DFT results

Formula  Symmetry  Case  Functional  Result  observed
Ar2BiMoF6  Fm-3m  -  r2SCAN+U  mass per unit volume 4.97 g/cc; energy above the convex hull of competing phases 73 meV per atom  -
IrNi2Si  Imma  -  r2SCAN  formation energy -0.41 eV/atom  -
Na5Al4F17  Imm2  -  r2SCAN  total magnetic moment per atom 0.00 μB/atom  -
bromine monochloride (BrCl)  P-1  -  r2SCAN+rVV10  average volume per atom 29.5 Å3/atom  -
Ta3WNi4  P4/mmm  -  r2SCAN  total magnetic moment per atom 0.00 μB/atom  -
Mn2LaNF4  I4_1/a  -  r2SCAN+U  total magnetic moment per atom 0.00 μB/atom  -
Be3H4F2  P1  -  PBE0  computed bandgap energy 7.68 eV  -
beta-In2Se3  R-3m  -  r2SCAN+rVV10  computed difference between the minimum direct gap and the fundamental band gap of the freestanding monolayer 0.24 eV; IP of the freestanding monolayer 6.54 eV; vacuum potential step across an isolated monolayer 0.00 eV; computed bandgap difference ΔEg (isolated layer minus bulk crystal) 0.51 eV; net magnetic moment per unit area of a freestanding monolayer 0 μB per nm²  -
KCr5O2N4  P-3m1  transition: Curie  r2SCAN fit to orders, mean field  TC^MFA (total-energy mapping) 717 K  -
KScBr4  Pmmn  -  r2SCAN  total magnetic moment per atom 0.00 μB/atom  -
CuKF4  P2_1/m  -  r2SCAN  maximum on-site magnetic moment 1.10 Bohr magnetons; saturation magnetization 0.00 T  -
Al2PtLu  Cmcm  -  r2SCAN  computed bandgap energy 0.00 eV  -
Li3P2O2N3  P21  -  r2SCAN  total magnetic moment per atom 0.00 μB/atom  -
Rb3NiS3  C2/m  -  r2SCAN  maximum on-site magnetic moment 1.47 Bohr magnetons; saturation magnetization 0.00 T; energy of the lowest non-ferromagnetic order relative to the ferromagnetic state -75 meV per magnetic atom  -
AuAg2CsTe2  P1  start: r²SCAN  G0W0 from r2SCAN  lowest direct QP gap from one-shot GW starting from r2SCAN 1.72 eV; difference between the direct and fundamental band gaps (G0W0 from r2SCAN) 0.07 eV  -
MoN2Br2  C2/m  -  rev-vdW-DF2  formation energy -0.42 eV/atom  -
La9Ni2As6Te2  R-3m  -  r2SCAN  formation energy -1.60 eV/atom  -
NbVO4  P-421m  -  r2SCAN+rVV10  formation energy -2.87 eV/atom  -
SrB8O7N4  C2  -  r2SCAN  shear modulus 45 GPa; Young modulus 115 GPa  -
Mn5P2Se2  Pccm  transition: Néel  PBE force theorem  θCW (magnetic force theorem) -2786 K; magnon bandwidth from the magnetic force theorem 201 meV; magnon velocity from the magnetic force theorem 54.7 km s⁻¹  -
spinel magnesium scandium selenide  Fd-3m  -  G0W0 from r2SCAN  lowest direct QP gap from one-shot GW starting from r2SCAN 2.71 eV; difference between the direct and fundamental band gaps (G0W0 from r2SCAN) 0.00 eV  optical gap 2.3 eV (a weak edge, below a stronger one near 2.8 eV, at 295 K, from a Tauc plot of absorption, on a powder)
Mn2Cs2PN  P4mm  -  r2SCAN  average volume per atom 30.1 Å3/atom  -
platinum(IV) bromide (PtBr4)  I4_1/a  gap: HSE06  the Bethe-Salpeter equation (on r2SCAN's bands, from HSE06's gap)  energy of the lowest optically active exciton (with Eg from HSE06) 1.74 eV  -
GaFe2  P6_3/mmc  -  PBE  maximum on-site magnetic moment 2.35 Bohr magnetons; saturation magnetization 1.37 T; unsigned degree of spin polarisation at EF 53 %; energy of the lowest non-ferromagnetic order relative to the ferromagnetic state 95 meV per magnetic atom  -
NaAgAs2S4  P1  -  HSE06  computed Eg^dir 2.40 eV  -
Bi4PdCs4  I-42m  -  a learned potential, which relaxed it where DFT didn't  MLIP equilibrium volume V0 47.76 Å3/atom; formation energy (MLIP relaxation, no DFT) -0.230 eV/atom; ML-potential energy above competing phases at the potential's own optimised structure 253 meV per atom  -
Cs2KAs  F-43m  -  r2SCAN+rVV10  total magnetic moment per atom 0.00 μB/atom  -
AlCrO3  R3c  -  HSE06  Eg (HSE06) 4.76 eV  -
Cd5B3O9F  Cm  -  r2SCANh  computed bandgap energy 3.15 eV  -
potassium aluminum sulfate (KAl(SO4)2)  P-3m1  -  r2SCAN  mass per unit volume 2.64 g/cc; energy above the convex hull of competing phases 37 meV per atom; cohesive energy of the solid 4.78 eV/atom  KAl(SO4)2 (P321): density 2.75 g/cm³
HfS2Br2  C2/m  -  HSE06  computed Eg^dir 2.59 eV  -
germanium arsenide (GeAs)  C2  -  r2SCAN+D4  total magnetic moment per atom 0.00 μB/atom  -